Simulation summary

Q: What does r2SCAN give for ThHfN2 (space group I41/amd)?
A: The density is 12.59 g/cm³, the energy above competing phases is 220 meV/atom, the cohesive energy is 7.07 eV/atom and the states at Fermi level is 0.43 per eV per atom.

Q: What does r2SCAN give for normal spinel Al2MgO4?
A: The energy given off in reacting with ice is 0.14 eV per molecule and the mass that the first step takes up from ice is 25.3 %.

In experiments on F2Hg (Fm-3m), the volume is 14.17 Å³/atom (diffraction).
Task: estimate the r2SCAN+rVV10 result for fluorite-type F2Hg.
Answer: volume 14.0 Å³/atom

Task: estimate the r2SCAN result for MgO3V (space group No. 63) (remark: without LO-TO splitting).
Answer: top optical phonon 993 cm-1

Q: What does HSE06 give for CaSn4Te5 (space group No. 71)?
A: The calculated band gap is 0.62 eV.

Q: What does r2SCAN give for HfOZr(11-1) (space group No. 14)?
A: The surface energy is 2.11 J/m2.

Task: estimate the r2SCAN result for Y3Cu2Ga (space group P-3m1).
Answer: volume 21.6 Å³/atom

Task: estimate the r2SCAN result for La4Ru3 (space group No. 12).
Answer: net moment 0.00 μB/atom